When tetragonal B2PN (space group P-4m2) is calculated with r2SCAN, the formation energy is -0.36 eV/atom. We ran HSE06@PBE on a nanosheet of Ga4TeSe2S and found that its computed band gap is 2.23 eV. We ran PBEsol on LiInSn2O6 (space group R3) (on the lattice of LiInTi2O6) and found that its mean distance to the nearest neighbour is 1.983 Å and its mean distance from the Sn site to its 6 nearest neighbours is 2.045 Å. We ran GW (G0W0 from PBE) on rocksalt RbBr and found that its computed smallest direct gap is 6.678 eV. Experiment gives it an optical gap of 6.6 eV (lowest absorption peak).